Simulation summary

Crystal	Symmetry	Case	measured	Method	Volume per atom [Å³/atom]
fct iron platinum	-	at 2 GPa	FePt (P4/mmm) at ambient pressure: volume 13.80 Å³/atom (diffraction)	PET-OMat-S (machine-learned potential)	13
ZnVAlO4	Imma, orthorhombic	spins ferromagnetic	-	r²SCAN	10